First-principles data

Cr8MgGa [P-1] / HSE06 / speed of sound (shear waves, polycrystal) 3.765 km/s / elastic-constant Debye temperature T_D 548.0 K
CsRb2BiF6 [#146], biaxial ε_∥ = +0.5%, (0001) plane / r2SCAN / length of lattice vector a 6.982 Å / c 16.61 Å / crystallographic density D_x 4.454 g/cc / mean nearest-neighbour distance 2.434 Å / minimum distance from F to its nearest neighbors 2.203 Å / d_max from F to its first coordination shell 2.339 Å
CsNaPdO2 [#12] / HISS / computed smallest valence-to-conduction band gap at the same k-point 2.900 eV
half-Heusler YPdSb / PET-MAD-S 1.6+D3(BJ) (machine-learned potential) / lowest optical phonon frequency at Γ (imaginary shown as negative) 148.4 cm⁻¹
CaZrN2 [R-3m], at 12 GPa / r2SCAN / length of lattice vector a 3.251 Å / c 16.45 Å / crystallographic density D_x 5.270 g/cc / mean nearest-neighbour distance 2.277 Å / minimum distance from N to its nearest neighbors 2.224 Å / d_max from N to its first coordination shell 2.434 Å
NiAgAl4 [P4/mmm] / OFR2 / D(E) averaged from about 0.2 eV below to about 0.2 eV above E_F 0.362 states/eV per atom
CaZn4Se4Te [#44], under +4.5% shear between [100] and [010] / PBEsol / lowest optical phonon frequency at Γ (imaginary shown as negative) 20.81 cm⁻¹
HgCN2 [#14], [001] axis strained uniaxially by +1.2% / optB88-vdW / computed energy gap 1.93 eV
Rb4HCl3 [#65] / PET-MAD-S 1.6+D3(BJ) (machine-learned potential) / bulk elastic modulus 16 GPa
TaWGeSi3 [#99] / HSE06 / atomic volume 14.3 Å^3/atom
PtS [P42/m] / LDA / atomic volume 16.6 Å^3/atom [expt.: PtS (P42/mmc): volume = 18.36 Å³/atom (diffraction)]
CMo2 [#164], biaxial ε_∥ = +0.75%, (10-10) plane / r2SCAN / c 4.682 Å / crystallographic density D_x 8.953 g/cc / mean nearest-neighbour distance 2.110 Å / minimum distance from Mo to its nearest neighbors 2.110 Å / d_max from Mo to its first coordination shell 2.121 Å / out-of-plane strain normal to (10-10) -0.525 % [expt.: unstrained CMo2 (CMo2 type, hexagonal, P-3m1): density = 9.06 g/cm³ (x-ray); unstrained CMo2 (CMo2 type, pseudohexagonal, P-3m1): a = 3.002, c = 4.729 Å]
HfW3C2As2 [#156] / OFR2 (remark: doubtful: it includes the strain energy of another functional's geometry) / formation energy per atom -0.20 eV per atom
InGa2BAs4 [#160], (0001) plane strained biaxially by -2.4%, remaining dimensions unchanged / HSE06 / energy relative to the unstrained structure 14.36 meV per atom / average in-plane normal stress (+ tensile, − compressive) -4.621 GPa
cubic ZrC, [111] axis strained uniaxially by +2% / LDA / D(E) averaged from about 0.2 eV below to about 0.2 eV above E_F 0.157 states/eV per atom / mean Fermi velocity ⟨v_F⟩ 5.278 10⁵ m/s
Ti3CrN4 [Pm-3m] / PBEsol (remark: doubtful: the cell and its end members may not have kept one structure) / ΔH_mix relative to TiN (Fm-3m) and CrN (Fm-3m) -21.47 meV per atom